Simulation summary

According to PBEsol, chalcopyrite MgSiN2 in I-42d has a theoretical lowest direct bandgap of 3.560 eV. When MgSiN2 (Pna21) is measured, the smallest direct gap is 6.35 eV (film, optical transmittance). At the r2SCAN level, monoclinic silver carbonate (under 2.5 GPa) shows a theoretical lowest direct bandgap of 1.585 eV. According to HSE06+D3(BJ), In2Ga2S3Se in R3m (+2% biaxial strain in the (0001) plane, other dimensions held) has a theoretical lowest direct bandgap of 1.371 eV, an energy relative to the unstrained structure of 7.154 meV per atom and an average in-plane normal stress (+ tensile, − compressive) of 2.303 GPa. At the PBEsol level, YSc2GaN4 in Cmmm (-2.4% biaxial strain in the (001) plane) shows a theoretical lowest direct bandgap of 0.231 eV. At the LDA level, SiGe in P-4m2 (+2% uniaxial strain along [100]) (remark: doubtful: the gap is so narrow that the bands may be crossed or inverted) shows a theoretical lowest direct bandgap of 0.217 eV. At the DSH level, Sr3BaSbBr5 in Imm2 (-2.4% biaxial strain parallel to (010)) shows a theoretical lowest direct bandgap of 2.737 eV. According to r2SCANh, AlGaAsSb in Pmm2 has a theoretical lowest direct bandgap of 1.093 eV. At the HSE06 level, Cd2HfO4 in C2/m shows a theoretical lowest direct bandgap of 3.341 eV. According to MGGAC, RbBrF2 in P6_3/mmc (+1% biaxial strain parallel to (0001)) has a theoretical lowest direct bandgap of 4.162 eV. According to HSE06, orthorhombic SZO in Pnma (+6.75% shear, axes [010] and [100]) has a theoretical lowest direct bandgap of 5.146 eV. According to rVV10, Sn2PtSe6 in R-3 has a theoretical lowest direct bandgap of 0.532 eV. According to HLE16, Al3P2As in I-4m2 (under biaxial strain of +3% in the (001) plane, other dimensions fixed) has a theoretical lowest direct bandgap of 2.611 eV. At the HSE06 level, SnGeSTe in R3m (+1.6% biaxial strain parallel to (0001)) (remark: doubtful: the k-points may have missed a band edge, or a crossing of bands) shows a theoretical lowest direct bandgap of 0.392 eV. According to GW (G0W0@r2SCAN), AlGaN2 in R3m (under 2 GPa) has a theoretical lowest direct bandgap of 4.436 eV. At the rVV10 level, trigonal selenium in P3_121 shows a theoretical lowest direct bandgap of 0.636 eV. Measurements on it find a smallest direct gap of 1.95 eV (at an unstated temperature). At the optB86b-vdW level, Mg2CdHg4S7 in R3m (+0.5% biaxial strain in the (0001) plane) shows a theoretical lowest direct bandgap of 0.161 eV. According to Hartree-Fock, wurtzite beryllium telluride has a theoretical lowest direct bandgap of 9.300 eV. As measured, BeTe (F-43m) has a smallest direct gap of 4.1 eV (298 K). According to HSE06+D3(BJ), SOCl2 (thionyl dichloride) in P2_1/m has a theoretical lowest direct bandgap of 4.967 eV, a harmonic average of the effective mass of holes over crystal directions of 2.750 m0, a Voigt–Reuss–Hill shear modulus of 3.98 GPa, an E_VRH of 9.98 GPa and a ν_VRH of 0.256. At the HSE06 level, RbTaF6 (rubidium hexafluorotantalate) in Fm-3m shows a theoretical lowest direct bandgap of 8.810 eV. At the HSE12s level, PbSn2SiO8 in C2/m shows a theoretical lowest direct bandgap of 2.312 eV. At the r2SCAN level, Pb3Pt3ScLu2Li3 in Imm2 shows a theoretical lowest direct bandgap of 0.342 eV. According to HSE06, BAl4As5 in I-4 has a theoretical lowest direct bandgap of 2.450 eV. According to DD-RSH-CAM, PbBa2F6 in Immm (-0.8% biaxial strain parallel to (010)) has a theoretical lowest direct bandgap of 9.363 eV. At the HSE06 level, AlIn2N3 in P-3m1 (+0.8% biaxial strain parallel to (0001)) shows a theoretical lowest direct bandgap of 2.226 eV.